Computed values

DFT-HSE06 predicts that NdZnAsO (R-3m) (remark: 4f levels left out) has a computed min. direct gap of 1.77 eV and a computed band gap including spin-orbit coupling of 1.46 eV. Measurements on NdZnAsO (P4/nmm) find a band gap of 1.9 eV (optical) and an optical gap of 1.9 eV (roughly, at an unstated temperature, by optical measurement).

DFT-r2SCAN predicts that Mn3GeC (Pm-3m) has a ΔE_f of -0.1 eV per atom.

DFT-r2SCAN gives Sc2ZrC (R-3m) an atomic volume of 19 Å3/atom.

DFT-r2SCAN gives Sr4GeSi3O8(OH)8 (P2) a computed band-gap energy of 5.3 eV.

DFT-r2SCAN predicts that B11C3N10 (P-6m2) has a modulus of rigidity of 89 GPa and a Young's modulus (Y) of 216 GPa.

DFT-r2SCAN gives Al4RhF15 (R-3) a ΔE_f of -3.4 eV per atom.

a learned potential, harmonic, on a structure that the potential relaxed and DFT didn't predicts that Ti24Ta2O53 (C2) has a frequency of the softest zone-centre optic mode with a machine-learning interatomic potential (negative when imaginary) of 89 cm-1, a MLIP highest zone-center phonon frequency without the non-analytical correction of 852 cm-1, a lowest vibrational wavenumber among modes that double the unit cell (machine-learned force field, negative when imaginary) of 58 cm-1, a MLIP minimum phonon frequency ω_min (negative if imaginary, otherwise 0) of 0 cm-1, a highest phonon frequency from a machine-learned interatomic potential of 893 cm-1 and a first moment of the normalised phonon DOS from a machine-learned potential of 401 cm-1.

DFT-r2SCAN predicts that SnB3O6 (Pa-3) (remark: with most of the surface rearranged) has a weighted surface energy γ̄ (Wulff shape) of 0.30 J m⁻², an area fraction of the dominant facet family in the Wulff shape of 100 %, a flatness of the Wulff polyhedron of 1, an elongation of the equilibrium morphology of 1, an equilibrium crystal shape (ECS) sphericity Ψ of 0.85 and a 5 nm particle formation energy of -2.201 eV per atom.

DFT-r2SCAN predicts that ZrCu2Si2 (P4/nmm) has a net magnetic moment μ of 0.0 Bohr magnetons per atom.

derived from HSE06, and from the study of a defect (r²SCAN, against HSE06's band edges) predicts that K_Ba in Ba2MgH2S2 (I4/mmm) has a ΔE between dopant acceptor level E_A and nearest band edge of 1.51 eV.

r²SCAN+rVV10 predicts that the (011) surface of Hg3Bi4Sb2 (P-1) has a workfunction of 4.2 eV.

DFT-r2SCAN predicts that Zr4C2PCl2 (P63/mmc) has an atomic volume of 18 Å3/atom.

DFT-PBEsol gives La10Al2N5 (P4/mmm) a B_0 of 78 GPa.

DFT-r2SCAN predicts that RbTiO2 (R-3m) has a ΔE_f of -2.5 eV per atom.

DFT-r2SCAN gives Ba4Hf3O10 (I4/mmm) a weighted surface energy γ̄ (Wulff shape) of 0.89 J m⁻², an area fraction of the dominant facet family in the Wulff shape of 50 %, a flatness of the Wulff polyhedron of 1.88, an elongation of the equilibrium morphology of 1, an equilibrium crystal shape (ECS) sphericity Ψ of 0.82 and a 5 nm particle formation energy of -3.434 eV per atom.

DFT-r2SCAN predicts that a (100) slab of LiMgCuAl (I-4m2) has a γ_surf of 1.0 J m⁻².

DFT-r2SCAN predicts that a (100) slab of barium disilicate (P21/c) has a γ_surf of 0.6 J m⁻².

DFT-r2SCAN predicts that YbNiP (P63/mmc) has a theoretical density of 8.69 g cm⁻³, a decomposition energy ΔE_d (compound minus competing phases) of -80 meV per atom, an atomisation energy per atom of 4.53 eV per atom and an electronic DOS g(E_F) of 1.42 per eV per atom.

DFT-r2SCAN gives a (-121) slab of ScTi9N9 (P-1) (remark: on (−121), next to Ti) a DFT-r2SCAN reaction barrier for H2 dissociation from the adsorbed molecular precursor of 0.37 eV, a kinetic barrier to dissociative adsorption of H2 gas with the r2SCAN meta-GGA of 0.21 eV, an E_FS(H2 dissociation, adjacent fragments, r²SCAN) of -0.74 eV and a r2SCAN saddle-point energy for H2 dissociation of 0.21 eV.

DFT-r2SCAN gives a (11-23) slab of tuite (tricalcium phosphate) a γ_surf of 0.8 J m⁻².

DFT-HSE06 predicts that B2AsP (Pca21) has a computed band-gap energy of 2.0 eV.

DFT-r2SCAN gives a (101) slab of Hf4ZnGa11 (P4mm) a γ_surf of 1.4 J m⁻².

r²SCAN+rVV10 gives Cs5C16 (R-3m) a theoretical density of 2.55 g cm⁻³, a decomposition energy ΔE_d (compound minus competing phases) of 19 meV per atom, an atomisation energy per atom of 6.12 eV per atom and an electronic DOS g(E_F) of 0.36 per eV per atom.

r²SCAN+rVV10 predicts that Na2Y2Hg3 (I4/mmm) has a net magnetic moment μ of 0.0 Bohr magnetons per atom.